Calculated properties

Formula; Space group; Functional; Mean atomic volume [A^3/atom]; observed
BiRb3F6; R3; r2SCAN meta-GGA; 22.0; -
FeBa2O3; P2_1/c; HSE06 hybrid DFT; 19.5; -
TcMoNa2O6; I4/m; r2SCAN meta-GGA; 11.3; -
ReCr3O8; P2/m; r2SCAN meta-GGA; 10.0; -
copper indium thiophosphate; Cc; DFT (PBE); 24.7; -
Li4K2S3; I4/mmm; r2SCAN meta-GGA; 19.4; -
Tc3AlC; Pm-3m; r2SCAN meta-GGA; 13.2; -
Bi2Mn2Ca3Te2; R-3m; r2SCAN meta-GGA; 30.1; -
NdRu2B2; Fddd; DFT (PBE); 14.9; -
caesium pentazolate; I4cm; HSE06 hybrid DFT; 18.7; -
half-Heusler RuNbSb; F-43m; r2SCAN meta-GGA; 19.5; -
SiP2O7; P63/m; DFT (PBE); 12.1; SiP2O7 (P21/c): volume = 11.01 Å³/atom (diffraction)
PdMgI4; Cm; r²SCAN+rVV10; 37.0; -
BiYO2Br2; P4mm; r²SCAN+rVV10; 20.4; -
VAg2CsTe4; Pma2; DFT (PBE); 40.6; -
RbK3Pd2C4; P3m1; r²SCAN+rVV10; 24.0; -